DFT results

Compound  Symmetry  System  Method  Remark  E$_{vac}$ − E$_{CBM}$ [eV]  experiment
(0001) hexagonal yttrium hexacyanocobaltate surface  P6$_{3}$/mmc  outermost layer half a plane of Co, subsurface 3 C, from the bulk band edges  HSE  -  2.53  -
(0 1 0) monoclinic calcium tungsten oxide surface  P2/c  outermost layer 2 O, subsurface Ca, from the bulk band edges  HSE  -  3.32  -
(0 1 0) monoclinic potassium acid oxalate surface  P2$_{1}$/c  outermost layer KO, subsurface O, from the bulk band edges  r2SCAN+rVV10  -  2.64  -
(1 $\bar{1}$ 0) triclinic Cs$_{2}$Al$_{2}$O(PO$_{4}$)$_{2}$ surface  P$\bar{1}$  outermost layer O, subsurface Cs and P, from the bulk band edges  r²SCAN  -  1.39  -
(0 0 1) monoclinic Sm$_{2}$OS$_{2}$ surface  P2$_{1}$/c  outermost layer S, subsurface S and O, from the bulk band edges  r²SCAN  4f levels left out  3.50  -
CuSeO4·5H2O  P-1  (001) surface, ending in half a plane of Cu over O, from the bulk band edges  HSE  -  3.51  -
ScInO3  R-3  (0001) surface, ending in In over 3 O, from the bulk band edges  HSE  -  2.20  -
(1 1 0) orthorhombic CsCu$_{2}$Br$_{3}$ surface  Cmcm  outermost layer Br, subsurface Cs, from the bulk band edges  HSE  -  2.17  -
(1 0 1) monoclinic NaH$_{2}$AsO$_{4}$·H$_{2}$O surface  P2$_{1}$/m  outermost layer half a plane of H, subsurface 2 O, from the bulk band edges  r2SCAN+rVV10  -  2.77  -
(0 0 1) triclinic ZnAl$_{2}$SeS$_{3}$ surface  P1  outermost layer half a plane of Al, subsurface Se, from the bulk band edges  HSE  -  3.37  -
rock-salt SrTe  Fm-3m  (210) surface, ending in half a plane of SrTe over SrTe, from the bulk band edges  r2SCAN+rVV10  -  2.64  SrTe (Fm-3m): electron affinity = 2.4 eV (temperature dependence of conductivity and thermionic emission)
(1 1 0) cubic beryllium carbide surface  Fm$\bar{3}$m  outermost layer half a plane of Be$_{2}$C, subsurface Be$_{2}$C, from the bulk band edges  HSE  -  2.79  -
(0 0 1) monoclinic Cu$_{10}$Hg$_{3}$Zn$_{2}$Sn$_{5}$S$_{20}$ surface  C2  outermost layer half a plane of Hg, subsurface S, Cu, S, Sn and S, from the bulk band edges  HSE  -  4.64  -
K2Na3SiP3  Pnma  (100) surface, ending in K over Na, from the bulk band edges  r2SCAN+rVV10  -  1.49  -
(0 0 1) orthorhombic Sr$_{2}$ZnO$_{3}$ surface  Pnma  outermost layer Sr, subsurface O, from the bulk band edges  r²SCAN  -  0.46  -
(0 1 0) orthorhombic BaLaCuO$_{3}$ surface  Cmcm  outermost layer Ba, subsurface CuO$_{2}$, from the bulk band edges  HSE  -  -0.32  -